Computed values

Calculations on L12 InPt3 with AM05 yield an average volume per atom of 15.8 A^3/atom. Measurements on it find a volume of 15.86 Å³/atom (diffraction). With HSE, we obtain for PtRuO4 (space group Cmmm) (+1.2% (001) biaxial strain) (remark: doubtful: the run may have ended in a false, metastable or unconverged electronic or spin state) a minimum optical phonon frequency ω_min at the Γ point (imaginary modes negative) of -1361 cm^-1. With GGA-PBEsol, we obtain for Nb2TaTi (space group F-43m) a mean density of states in a window of roughly ±0.2 eV centred on EF of 1.762 states/eV per atom, an average Fermi velocity of 4.182 10⁵ m/s, a polycrystalline shear modulus in the Voigt-Reuss-Hill approximation of 34.51 GPa, a Hill-averaged Young's modulus of 96.96 GPa, a C11 of 225.5 GPa and a C12 of 142.4 GPa. With PET-OMat-S (machine-learned potential), we obtain for ZnNb2C (space group P63/mmc) (remark: without LO-TO splitting) a highest optical phonon frequency at Γ of 640 cm^-1. Calculations on alpha-Cu4Ti with r²SCAN yield an average volume per atom of 12.3 A^3/atom. With r2SCAN+D3(BJ)-ATM, we obtain for B6Sb5P (space group P31m) a calculated band-gap energy of 0.94 eV. With PET-MAD-S 1.6 (machine-learned potential), we obtain for ThCdAg2Te4 (space group P2/m) a K0 of 42 GPa. With GGA-PBEsol, we obtain for ZnNiLa2 (space group Fm-3m) a minimum optical phonon frequency ω_min at the Γ point (imaginary modes negative) of 33.56 cm^-1. Calculations on La4N2S2Se (space group C2/m) with GGA-PBEsol yield an effective mass of electrons of 1.00 m_0. Calculations on Ga3Al2P2Bi3 (space group R3m) with OFR2 yield a calculated band-gap energy of 0.00 eV. With r²SCAN, we obtain for AlInTe2 (space group Cm) a formation energy from the elements of -0.45 eV/atom. Calculations on MgGeN2 (space group I-42d) with PET-OMAD-S (machine-learned potential) yield a formation energy from the elements of -0.69 eV/atom. Calculations on HfSeTe (space group P-3m1) with HSE06+D3(BJ) yield an average volume per atom of 25.9 A^3/atom. With r²SCAN, we obtain for Ge3C (space group Imm2) a theoretical density of 5.605 g/cm^3, a mean nearest-neighbour distance of 2.024 angstrom, an a-axis lattice constant of 3.580 angstrom, a unit-cell parameter b of 12.05 angstrom, a cell parameter along the c axis of 6.316 angstrom and an average distance between Ge and its 4 nearest neighbours of 2.294 angstrom. With LDA, we obtain for CsCl-type PdLi (+2% (111) biaxial strain) (remark: without LO-TO splitting) a highest optical phonon frequency at Γ of 425 cm^-1. Calculations on Ti4Zn (space group I4/mmm) with r²SCAN yield a formation energy from the elements of -0.08 eV/atom. With AM05, we obtain for CrAu2O2 (space group P-3m1) (+1% (0001) biaxial strain) (remark: doubtful: the k-mesh, or the interpolation on it, may be too coarse) a net magnetization of 0.54 μ_B/atom. With GGA-PBEsol, we obtain for hexagonal MnCoGe (space group P63/mmc) (+3% uniaxial strain along [11-20], other dimensions held) a net magnetization of 0.96 μ_B/atom. When unstrained MnCoGe (Ni2In type, P63/mmc) is measured, the saturation moment per atom is 0.92 μB (approximate). Calculations on HfZrSe10 (space group Amm2) with HSEsol (remark: doubtful: it includes the strain energy of another functional's geometry) yield a formation energy referenced to the Cmcm phases of ZrSe5 and HfSe5 of 0.045 meV/atom. With r²SCAN, we obtain for Au2GeO3 (space group Cc) a minimum optical phonon frequency ω_min at the Γ point (imaginary modes negative) of 43.62 cm^-1. Calculations on CdAsP (space group I212121) with r²SCAN (remark: without LO-TO splitting) yield a highest optical phonon frequency at Γ of 364 cm^-1. Calculations on Ag5BrI4 (space group I4/mmm) (-2% (110) biaxial strain) with r²SCAN yield an energy relative to the unstrained structure of 4.613 meV/atom and an average in-plane stress (tensile positive) of -1.410 GPa. Calculations on GaAu2Y2 (space group Cmmm) with GGA-PBEsol (remark: without LO-TO splitting) yield a highest optical phonon frequency at Γ of 181 cm^-1. With HSE, we obtain for Sr4AsSe2I (space group P2/m) a theoretical density of 4.463 g/cm^3, a mean nearest-neighbour distance of 3.129 angstrom, an a-axis lattice constant of 7.810 angstrom, a unit-cell parameter b of 4.538 angstrom, a cell parameter along the c axis of 7.872 angstrom and a cell angle beta (conventional cell) of 108.7 degrees. Calculations on SnTi2 (space group P63/mmc) (pressurized to 12 GPa) with PET-MAD-S 1.6 (machine-learned potential) (remark: without LO-TO splitting) yield a highest optical phonon frequency at Γ of 319 cm^-1. Calculations on La2Y2O4TeSe (space group Amm2) (+2% biaxial strain in the (001) plane) with GGA-PBEsol yield a calculated band-gap energy of 2.02 eV. Calculations on ZnGa2GeO6 (space group R3) with r2SCAN+D3(BJ)-ATM (remark: without LO-TO splitting) yield a highest optical phonon frequency at Γ of 708 cm^-1. With HSE, we obtain for CuLaMg (space group P4/nmm) an average volume per atom of 24.6 A^3/atom. Calculations on Cu4PbSrO4 (space group I-4m2) with GGA-PBEsol yield a directional harmonic mean hole mass ⟨1/mh*⟩⁻¹ of 0.802 m_0 and a maximum phonon frequency at Γ (simulation cell) of 607.1 cm^-1. Calculations on GaInB2P3Sb (space group Cm) with HSEsol yield an average volume per atom of 17.8 A^3/atom. With HSE, we obtain for CuPbBi (space group F-43m) (at 3 GPa) an average volume per atom of 24.7 A^3/atom. With HSE, we obtain for Sc2YN (space group R-3m) a formation energy from the elements of -0.91 eV/atom.